Simulation summary

HfLi2MgN4Zr in R3m, rhombohedral / DFT-HSE06 / calculated bandgap 2.41 eV
Al2Au3Cu in Pmn2_1, orthorhombic / DFT-r2SCAN / calculated bandgap 0.00 eV
Al3C3Y in P6_3/mmc, hexagonal / DFT-HSE06 / calculated bandgap 0.60 eV
ordered Sn0.1Ge0.1Si0.8 in I-4, tetragonal / DFT-HSE06 / calculated bandgap 1.11 eV
Al2H4BC2P2O8(PO4) in P-1, triclinic / DFT-HSE06 / calculated bandgap 5.54 eV
Mn3V2O8 in P4332 / DFT-HSE06 / calculated bandgap 3.39 eV
TlGaO2(OH)2 in P21/m / an optimally tuned hybrid with spin-orbit coupling / calculated bandgap 3.25 eV
ordered Cd0.5Zn0.5Se in P-4m2, tetragonal / DFT-HSE06 / calculated bandgap 1.84 eV; vs measured: Cd0.5Zn0.5Se (alloy, F-43m): band gap 2.1 eV (experimental value quoted from Adachi's 2009 compilation)
Ca4MgS5 in R-3m, rhombohedral / DFT-HSE06 / calculated bandgap 3.44 eV
BaHfN2 in P6_3/mmc, hexagonal / DFT-HSE06 / calculated bandgap 0.57 eV; vs measured: BaHfN2 (P4/nmm): band gap 2.17 eV (polycrystal, optical absorption edge)
ZnAl4As4Te in I-4 / DFT-HSE06 / calculated bandgap 2.14 eV
AsGe in R-3, rhombohedral / DFT-HSE06 / calculated bandgap 1.90 eV; vs measured: AsGe (monoclinic layered, C2/m): band gap 0.8 eV (single crystal, 77 K, scanning tunnelling spectroscopy)